Simulation summary

Within DD-r2SCANH, sodium manganese chloride (Na2Mn3Cl8) [R-3m] is found to have a theoretical widest gap in the density of states around E_F of 6.841 eV, a theoretical HOMO-LUMO gap of 6.841 eV and a maximum spin magnetic moment on a single atom of 4.615 μB.

Within r2SCAN, a Mg(Na) center in monoclinic sodium hydroxide (substituted fraction x = 1/8) is found to have a theoretical widest gap in the density of states around E_F of 2.421 eV and a theoretical HOMO-LUMO gap of 0.000 eV.

A Sn(As) center in Ag2 Al1 As1 S4 [P1] (substituted fraction x = 1/4) was studied in HSE06 (remark: doubtful), where its theoretical widest gap in the density of states around E_F equals 0.558 eV.

Within HSE06, a Li(Hg) center (site 4 of 4) in Cd3 Hg4 S1 Te6 [Cm] (12.5% Li doping) is found to have a theoretical widest gap in the density of states around E_F of 0.744 eV and a theoretical HOMO-LUMO gap of 0.000 eV.

A neutral Ga(i) center in ordered Ga0.5Al0.5P0.5Sb0.5 [P-4m2] (32 atoms per supercell) was studied in HSE06, where its theoretical widest gap in the density of states around E_F equals 0.709 eV and its theoretical HOMO-LUMO gap equals 0.000 eV.

In the lab, undoped Si (Cmcm) shows a band gap of 1.29 eV (powder, optical absorption edge). Re substituting for Si (site 2 of 3) in open-framework Si (Si24) [Cmcm] (1 in 36) was studied in HSE06, where its theoretical widest gap in the density of states around E_F equals 0.585 eV, its theoretical HOMO-LUMO gap equals 0.585 eV, its net μ_spin per cell equals 1 μB and its maximum spin magnetic moment on a single atom equals 0.686 μB.

Within r2SCAN+D3(BJ)-ATM, ordered Cs0.75K0.25Cl [Cmmm] is found to have a theoretical widest gap in the density of states around E_F of 5.420 eV and a theoretical HOMO-LUMO gap of 5.420 eV.

ordered Cd0.4Zn0.6S0.2Se0.8 [R3m] was studied in r2SCAN+D4, where its theoretical widest gap in the density of states around E_F equals 1.364 eV and its theoretical HOMO-LUMO gap equals 1.364 eV.

Within SOGGA11, As3 Cd6 P9 Si5 Sn1 [P1] (middle pair) is found to have a theoretical widest gap in the density of states around E_F of 0.954 eV and a theoretical HOMO-LUMO gap of 0.954 eV.

An In(Ge) center in Ge1 O5 Sn1 Sr1 [C2/c] (substituted fraction x = 1/4) was studied in HSE06, where its theoretical widest gap in the density of states around E_F equals 2.642 eV, its theoretical HOMO-LUMO gap equals 0.872 eV, its net μ_spin per cell equals 1 μB and its maximum spin magnetic moment on a single atom equals 0.378 μB.

Within r2SCAN, Sr2ZnWO6 (strontium zinc tungstate) [I4/m] is found to have a theoretical widest gap in the density of states around E_F of 3.413 eV and a theoretical HOMO-LUMO gap of 3.413 eV.

Experimentally, undoped GeS2 (amorphous) has an optical gap of 3.2 eV (298 K, approximate). Si substituting for Ge in GeS2 [P42/nmc] (1 in 8) was studied in DD-PBE0, where its theoretical widest gap in the density of states around E_F equals 2.545 eV and its theoretical HOMO-LUMO gap equals 2.545 eV.

Experiment gives undoped GaAs (F-43m) a band gap of 1.43 eV (bulk). Within HSE06, a Ni(Ga) center in 2H-gallium arsenide (substituted fraction x = 1/18) (remark: doubtful: the moment doesn't fit the electron count, so bands are partly filled on this k-mesh) is found to have a theoretical widest gap in the density of states around E_F of 0.442 eV, a theoretical HOMO-LUMO gap of 0.000 eV, a net μ_spin per cell of 2.25 μB and a maximum spin magnetic moment on a single atom of 1.284 μB.

In experiments on undoped MgSiAs2 (I-42d), the optical gap is 1.83 eV (at an unstated temperature). Au substituting for Si in chalcopyrite MgSiAs2 [I-42d] (10% Au) was studied in PBEsol (remark: doubtful: the moment doesn't fit the electron count, so bands are partly filled on this k-mesh), where its theoretical widest gap in the density of states around E_F equals 0.927 eV and its theoretical HOMO-LUMO gap equals 0.000 eV.

A S(Cl) center (site 2 of 3) in rubidium chloride (RbCl3) [P-1] (substituted fraction x = 1/18) was studied in HSE06, where its theoretical widest gap in the density of states around E_F equals 2.133 eV, its theoretical HOMO-LUMO gap equals 2.133 eV, its net μ_spin per cell equals 1 μB and its maximum spin magnetic moment on a single atom equals 0.464 μB.

Within LDA, W substituting for Si in Ba3SiO5 [I4/mcm] (1 in 4) is found to have a theoretical widest gap in the density of states around E_F of 1.199 eV and a theoretical HOMO-LUMO gap of 1.199 eV.